r²SCAN run on Al3Ge3INa4O12 [P-43n, cubic] finished: volume = 16.8 Å³ per atom [experiment: volume = 16.79 Å³/atom (diffraction)]
r2SCAN+U+rVV10 run on potassium tetrachlorocobaltate(II) (K2CoCl4) [P21/c, monoclinic] finished: B0 = 19 GPa
r²SCAN run on AlPrPt [Pnma, orthorhombic] finished: interband contribution to ε2 at 3 eV = 9.1, interband contribution to ε2 at 5 eV = 8.8
r²SCAN run on K2Sr2TeO6 [C2/m] finished: potassium 3p occupation number per atom = 6.0, potassium 3p band centre (filled states only, valence band top at zero) = -12.48 eV, tellurium 5s occupation number per atom = 0.7, tellurium 5s band centre (filled states only, valence band top at zero) = -8.48 eV, tellurium 5p occupation number per atom = 1.3, tellurium 5p band centre (filled states only, valence band top at zero) = -4.43 eV